When Mo<sub>3</sub>V in Fm-3m (at 5 GPa) is calculated with DFT (PBEsol), the cell volume per atom is 14 Å³ per atom.
We ran rev-vdW-DF2 on SiBr<sub>3</sub> (disilicon hexabromide) in R-3 and found that its cell volume per atom is 33 Å³ per atom. Experiment gives SiBr3 (C2/m) a volume of 33.76 Å³/atom (173 K, diffraction).
When GdC<sub>2</sub> (gadolinium dicarbide) in C2/c is calculated with r2SCAN meta-GGA, the cell volume per atom is 15 Å³ per atom.
We ran DFT-LDA on TaSr<sub>2</sub>O<sub>4</sub> in I4/mmm and found that its cell volume per atom is 14 Å³ per atom.
When Au<sub>4</sub>Mo in C2/m (+1% biaxial strain in the (010) plane) is calculated with DFT (PBEsol), the cell volume per atom is 17 Å³ per atom.
When C<sub>2</sub>H<sub>3</sub>AgClN in P2<sub>1</sub>/m (at 3 GPa) is calculated with HSE06+D3, the cell volume per atom is 12 Å³ per atom.
We ran HSE06+D3(BJ) on C<sub>16</sub>H<sub>10</sub>HgN<sub>4</sub>O<sub>2</sub> in P-1 (remark: doubtful: the cell isn't fully relaxed) and found that its cell volume per atom is 10 Å³ per atom. When it is measured, the volume is 10.44 Å³/atom (85 K, diffraction).
When Sc<sub>2</sub>Pr<sub>2</sub>BaO<sub>7</sub> in I4/mmm is calculated with MACE-MPA-0 (machine-learned potential), the cell volume per atom is 15 Å³ per atom.